Calculated properties

compound, symmetry, expt., method, cell volume per atom [Å3/atom]
FeCu, P4/mmm, -, OFR2, 11.5
cubic Laves phase HfCo2, -, volume = 13.68 Å³/atom (diffraction), r2SCAN meta-GGA, 13.6
Ag2AlBSe4, I-4, -, r2SCAN meta-GGA, 21.8
Tl2GeTe3, Pnma, -, r2SCAN meta-GGA, 33.9